C6H4BF3O2 (P-1): calculated and measured properties

Volume: calculated: r²SCAN+rVV10 9.95 Å³/atom | lab: 10.63 Å³/atom (100 K, diffraction)